Computed values

We ran DFT-LDA on tantalum at the titanium position in TiRh₃In₂ (P4/mmm, #123) (1/4 substitution) (remark: doubtful: it includes the strain energy of another functional's geometry) and found that its substitutional energy is 0.93 eV. We ran DFT-LDA on a sheet of SrGe2As2 (R-3m) (1 layer) and found that its CBM depth below vacuum is 3.96 eV. Experimentally, undoped CsPbCl2Br (alloy, Pnma) has a band gap of 2.88 eV. When gold at the lead position in CsPbCl₂Br (Cmmm, #65) (1/6 substitution) is calculated with BEEF-vdW, the calculated largest eigenvalue gap in the neighborhood of the Fermi level is 2.113 eV and the calculated energy of the lowest unoccupied state relative to the highest occupied state is 0.000 eV. When orthorhombic La2CoO4 (Cmce) is calculated with PBEsol+DMFT, the largest long-lived d-shell local moment in the paramagnetic state is 2.795 μB and the maximum equal-time d-shell moment is 2.838 μB. We ran DFT (PBEsol) on the (100) surface of InTaO3 (C2/m) (9.5 Å film) and found that its CBM depth below vacuum is 4.31 eV. We ran DFT-LDA on Ag2HgSnSTe3 (Cm) and found that its calculated energy of the lowest unoccupied state relative to the highest occupied state is 0.000 eV. When W₅Mo₂C₇ (P6̄m2, #187) is calculated with HSE06 hybrid DFT, the density of states within about 0.4 eV of the Fermi energy is 0.116 states/eV per atom. We ran rVV10 on a neutral missing titanium atom in TiCo₂Se₃ (P2₁/m, #11) (24-atom supercell, elemental reference states) and found that its energy of formation is 2.82 eV. We ran HISS on a thin (100)-oriented layer of SrAu₄ZnIn (approximately 7 Å thick, with Ag on the outermost Au sites) and found that its density of states within about 0.2 eV of the Fermi energy is 0.290 states/eV per atom. We ran DFT-LDA on a neutral C-on-Ge antisite (site 2 of 7) in Ge7C (Imm2) (32-atom cell, C-rich) (remark: doubtful: it includes the strain energy of another functional's geometry) and found that its energy of formation is 3.17 eV. We ran optB88-vdW on a nanosheet of ordered PtS₀.₇₅Se₁.₂₅ (Cm, #8) (1L nanosheet) (remark: doubtful: it includes the strain energy of another functional's geometry) and found that its formation energy from the elements is -0.29 eV atom⁻¹. We ran HSE06 hybrid DFT on a neutral cobalt-on-yttrium antisite in LaYCo₂ (Amm2, #38) (28-atom supercell, elemental reference states) (remark: doubtful: it includes the strain energy of another functional's geometry) and found that its energy of formation is -6.44 eV. When a neutral missing gold atom in Mg₂Pd₄AuBi (R3̄m, #166) (calculated in a cell of 32 atoms) is calculated with r²SCAN+SOC, the density of states within about 0.4 eV of the Fermi energy is 0.380 states/eV per atom. We ran SG4 on the (110) surface of Cs2KRhCl6 (Fm-3m) (14.9 Å film) (remark: doubtful: it includes the strain energy of another functional's geometry) and found that its surface energy γ is 0.17 J m⁻². When germanium at the boron position in Cu₂AlBSe₄ (I4̄, #82) (1/4 substitution) is calculated with DFT (PBEsol), the substitutional energy is 0.56 eV. We ran HSE06 hybrid DFT on a (010)-oriented surface of TiNb₂Mo₃ (Cmm2, #35) (thickness t = 11.3 Å) and found that its vacuum work function is 4.59 eV.